Calculated properties

Calculations on Rh5Ta3 in Cmmm with r2SCAN yield a lattice constant a of 7.562 Å, a lattice constant b of 8.120 Å, a lattice constant c of 3.960 Å, a density of 14.44 g/cm³, a mean distance to the nearest neighbour of 2.671 Å and a shortest distance from Rh to its first shell of neighbours of 2.638 Å. With HSE06, we obtain for Ti4GePN2 in P-6m2 a density of states within about 0.2 eV of the Fermi level of 0.324 states/eV per atom. With PBEsol, we obtain for ordered PbS0.6Se0.4 in Immm a lattice constant a of 4.226 Å, a lattice constant b of 5.991 Å, a lattice constant c of 21.16 Å, a density of 7.999 g/cm³ and a mean distance to the nearest neighbour of 2.962 Å. Calculations on RhPSe in P213 with PBEsol yield a formation energy of -0.71 eV/atom. Calculations on InAgSe2 in C2/m with PBEsol yield a calculated band gap of 0.00 eV. When InAgSe2 (I-42d) is measured, the band gap is 1.2 eV. Calculations on Ba2Ag2S2Se in C2/m with BLYP (remark: doubtful: it includes the strain energy of another functional's geometry) yield a formation energy of -1.28 eV/atom. With HSEsol, we obtain for Al2NiCo in Cm (lattice fixed to that of PtNiAl2) a net magnetic moment of 0.38 μB/atom. With WC, we obtain for Ga5Sr in P6/mmm a calculated band gap of 0.00 eV. With LDA, we obtain for W2BaS6 in C2/m (remark: doubtful: it includes the strain energy of another functional's geometry) a formation energy of -0.96 eV/atom. With LDA, we obtain for VTaHfC2 in C2 a density of states within about 0.4 eV of the Fermi level of 0.370 states/eV per atom. With SevenNet-l3i5 (machine-learned potential), we obtain for Sn7Pd5 in I4mm a lowest optical phonon at the zone centre (negative if imaginary) of 33.58 cm⁻¹. With LAK, we obtain for Zn2PAt in I-42d (remark: doubtful: it includes the strain energy of another functional's geometry) a formation energy of -0.55 eV/atom. Calculations on Zn4P2IBr in I-4 with HSE06 yield a calculated band gap of 2.77 eV. Calculations on Na3K3SbAs2H3 in R3 with r2SCAN yield a hole mass (harmonic mean over directions) of 0.848 m_e, a highest zone-centre vibration of the computed cell of 2031 cm⁻¹ and an energy of mixing from KNaSbH and KNaAsH in the P3m1 structure of 2.768 meV/atom. Calculations on Ta2Nb in Fd-3m (lattice fixed to that of ZrTa2) with PBEsol yield an electron-phonon coupling constant λ of 0.864 and an electrons' mean free path at 300 K of 1.689 nm. Calculations on CaBaGe2O6 in Fm-3m with HSE06 yield a volume of 11.2 Å³/atom. Calculations on SiP in P-3m1 (+1% biaxial strain in the (0001) plane) with r2SCAN+rVV10 yield a volume of 20.9 Å³/atom. Experimentally, unstrained SiP (Cmc21) has a volume of 20.64 Å³/atom (293 K, diffraction). Calculations on ordered ZnSe0.5Te0.5 in P-4m2 with PBEsol+D3 yield a volume of 24.2 Å³/atom. Calculations on ScIn2AlN4 in Amm2 (at 10 GPa) with PBEsol yield a volume of 13.0 Å³/atom. Calculations on Nb2TiC2 in Immm with HSEsol+SOC yield a volume of 12.5 Å³/atom. Calculations on Ca2MgS3 in Immm with HSE06 yield a calculated smallest direct gap of 4.266 eV. Calculations on Ta8Al in I4/mmm (-1% biaxial strain in the (001) plane) with r2SCAN yield a density of states within about 0.2 eV of the Fermi level of 0.925 states/eV per atom, an energy relative to the unstrained cell of 2.301 meV/atom and a mean in-plane stress, positive in tension of -2.216 GPa. Calculations on PdAu2Zn in I-4m2 with BEEF-vdW yield a density of states within about 0.2 eV of the Fermi level of 0.263 states/eV per atom, a mean Fermi velocity of 10.64 10⁵ m/s, a Drude plasma energy (mean over directions) of 6.905 eV, a Drude plasma energy (in the basal plane) of 6.066 eV, a Drude plasma energy (along c) of 8.332 eV and a resistivity times mean free path, ρλ (mean over directions) of 11.28 10⁻¹⁶ Ω m². With HSE06, we obtain for Ga7NAs6 in R3m (lattice fixed to that of In7NAs6) a calculated band gap of 0.00 eV. Calculations on PdCsO6Br in P312 with PBEsol yield an elastic constant C33 of 63.84 GPa, an elastic constant C44 of 11.87 GPa, a Poisson's ratio (Hill average) of 0.308, a longitudinal speed of sound in a polycrystal of 4.384 km/s, a transverse speed of sound in a polycrystal of 2.309 km/s and an elastic Debye temperature of 303.4 K. Calculations on Hf2ZrTiN4 in P3m1 with PBEsol yield a bulk modulus of 274 GPa. With HSE06, we obtain for beta-SrCN2 (at p = 8 GPa) a calculated smallest direct gap of 5.425 eV. With HSE06, we obtain for TiWSi2 in Imm2 a formation energy of -0.31 eV/atom. With PBEsol, we obtain for VTaC2 in R-3m a density of states within about 0.2 eV of the Fermi level of 0.403 states/eV per atom, a mean Fermi velocity of 4.957 10⁵ m/s, a Drude plasma energy (mean over directions) of 5.423 eV, a Drude plasma energy (in the basal plane) of 5.638 eV, a Drude plasma energy (along c) of 4.965 eV and a resistivity times mean free path, ρλ (mean over directions) of 9.209 10⁻¹⁶ Ω m². With bond-order (force field), we obtain for Cd5ZnTe6 in P31m a volume of 32.9 Å³/atom. With r2SCAN, we obtain for BeCaBaSb2 in Cmc21 (at p = 2 GPa) (remark: without LO-TO splitting) a highest zone-center phonon frequency of 377 cm-1. With PBEsol+D3, we obtain for La2SrSe4 in Fd-3m (remark: doubtful: it includes the strain energy of another functional's geometry) a formation energy of -1.95 eV/atom.